First-principles data

PET-OMat-S (machine-learned potential) run on TaTiMoPd (space group P4mm) finished: Hill shear modulus = 65.08 GPa, VRH-averaged elastic modulus E = 174.5 GPa, stiffness matrix element C11 = 284.3 GPa, stiffness matrix element C12 = 141.2 GPa, stiffness matrix element C13 = 129.0 GPa, stiffness matrix element C33 = 276.6 GPa
LDA run on tetragonal LaCoSn (space group P4/nmm) finished: compression modulus = 74 GPa
v2-sregTM run on Ge3SnC4 (space group Pm) finished: calculated E_gap = 0.00 eV
v2-sregTM run on tetragonal In2GaAl2N5 (space group I-4m2) finished: hole eff. mass (directional harmonic avg.) = 0.402 mₑ
r²SCAN run on marinite Li2CoS2O8 finished: net spin moment = 0.00 μB/atom
HISS run on tetragonal Co2Ni2GeSi (space group P4mm) finished: calculated E_gap = 0.00 eV
r²SCAN run on cubic BaSi2 (space group P4_332), P = 1.5 GPa finished: atomic volume = 24.8 Å³ per atom [lab value: BaSi2 (P-3m1) at ambient pressure: volume 25.20 Å³/atom (diffraction)]
PBEsol run on La2YAg (space group I4/mmm) finished: length of lattice vector a = 5.220 Å, unit-cell parameter c = 16.93 Å, crystallographic density Dx = 6.832 g cm⁻³, average nearest-neighbor distance = 3.222 Å
HSE06 run on BaCuBiS3 (space group P21/m), +0.75% uniaxial strain along [010] finished: calculated direct gap Eg,dir = 1.852 eV
HSE06 run on Ti (space group P6/mmm), +2.4% shear strain between [11-20] and [1-100] finished: DOS within ~0.2 eV of EF = 0.473 states/eV per atom, average vF = 2.279 10⁵ m/s, strain energy per atom = 2.102 meV/atom, shear stress τ = 1.706 GPa
optB88-vdW run on MoSnSSe3 (space group Cm) finished: calculated E_gap = 0.00 eV
LDA run on Rb3PoF (space group Pm-3m) finished: E_form = -1.89 eV atom⁻¹
PBEsol run on rhombohedral SrPtCl6 (space group R-3m) (remark: doubtful) finished: average electron effective mass = 0.40 mₑ
PBEsol run on tetragonal HfNbZn6 (space group P4/mmm) finished: stiffness matrix element C33 = 178.5 GPa, stiffness matrix element C44 = 88.89 GPa, polycrystalline Poisson's ratio ν (Hill average) = 0.288, isotropic aggregate VP = 4.793 km s⁻¹, S-wave velocity of the polycrystalline material = 2.617 km s⁻¹, elastic-constant Debye temperature TD = 351.4 K
PBEsol run on monoclinic Pb2SnMgTe4 (space group C2/m) finished: E_form = -0.46 eV atom⁻¹
EV93 run on tetragonal TiRh4ZnCdAl (space group P4mm), +3% strain applied along the [001] axis finished: DOS within ~0.4 eV of EF = 0.312 states/eV per atom
PBEsol run on Pt2Ni3 (space group I4/mmm), on the lattice of Pt2Ag3 finished: average nearest-neighbor distance = 2.629 Å, mean bond length between the Ni site and its 12 nearest neighbours = 2.920 Å
HSE06 run on rhombohedral Zr6CBi (space group R-3) (remark: without LO-TO splitting) finished: top zone-centre optical mode = 614 cm⁻¹
rVV10 run on tetragonal C3H9In (space group P4_2/n), P = 4.5 GPa finished: volumetric strain = -18.87 %
r²SCAN run on trigonal Ag2InGaS4 (space group P-3m1) finished: crystallographic density Dx = 4.950 g cm⁻³, average nearest-neighbor distance = 2.395 Å, length of lattice vector a = 3.716 Å, unit-cell parameter c = 14.82 Å, mean bond length between the S site and its 4 nearest neighbours = 2.492 Å
PET-OMat-S (machine-learned potential) run on Co13Sn3 (space group Pm-3m) finished: E_form = 0.13 eV atom⁻¹
PBEsol run on trigonal MgTlO6Br (space group P312) finished: stiffness matrix element C33 = 170.0 GPa, stiffness matrix element C44 = 28.26 GPa, polycrystalline Poisson's ratio ν (Hill average) = 0.336, isotropic aggregate VP = 5.253 km s⁻¹, S-wave velocity of the polycrystalline material = 2.612 km s⁻¹, elastic-constant Debye temperature TD = 385.4 K
r²SCAN run on tetragonal Pd12AuSn3 (space group P4/mmm), +1% strain applied along the [001] axis finished: DOS within ~0.4 eV of EF = 0.695 states/eV per atom, strain energy per atom = 0.414 meV/atom, applied uniaxial stress (σ > 0 for tension) = 0.826 GPa
r²SCAN run on Co2PtNi2Al5 (space group P4/mmm) finished: DOS within ~0.4 eV of EF = 0.433 states/eV per atom, E_rel (reference: P4mm ordering, 9% unlike pairs) = 0.259 meV/atom